DFT results

At the r2SCAN+rVV10 level, Zn₂GeSe₄ (I4̄2m, #121) shows a heat of formation of -0.6 eV/atom. At the r²SCAN level, Ti₉Ge₂N₈ (P3̄m1, #164) shows a heat of formation of -1.7 eV/atom. According to r²SCAN, GaAl4 (I4/mmm) has a heat of formation of 0.0 eV/atom. According to r2SCAN+rVV10, AgHgCdInS₄ (I4̄, #82) has a heat of formation of -0.5 eV/atom. According to r2SCAN+rVV10, LiSbO2 (C2/c) has a heat of formation of -1.8 eV/atom. According to r²SCAN, Li2BaTb2Sc2Te6 (R-3m) has a heat of formation of -1.4 eV/atom. At the r2SCANh level, PbNiMn₂O₆ (R3̄, #148) shows a heat of formation of -1.7 eV/atom. According to r2SCAN+rVV10, Tl₅VO₅ (P1, #1) (without spin polarization) has a heat of formation of -1.4 eV/atom. At the r²SCAN level, KTaO3 (Pm-3m) shows a heat of formation of -2.9 eV/atom. Experimentally, it has a formation enthalpy of -1408 kJ/mol (perovskite, powder, calorimetry). According to r²SCAN, YScTe₂Se₂ (P1̄, #2) has a heat of formation of -1.5 eV/atom. According to r2SCAN+U, CuReO₄ (I4̄, #82) has a heat of formation of -1.5 eV/atom. At the r2SCAN+rVV10 level, Mg₃VS₄ (Pm3̄m, #221) shows a heat of formation of -1.6 eV/atom. At the PBE0 level, Ba₃Si₆O₆(CN₂)₃N₄ (P1, #1) shows a heat of formation of -1.6 eV/atom. At the r²SCAN level, PtCuAs (C2/m, #12) shows a heat of formation of -0.1 eV/atom. At the r²SCAN level, LaGdFe2O6 (Pm) shows a heat of formation of -2.6 eV/atom. According to r²SCAN, Ta₃Re (Immm, #71) has a heat of formation of -0.3 eV/atom.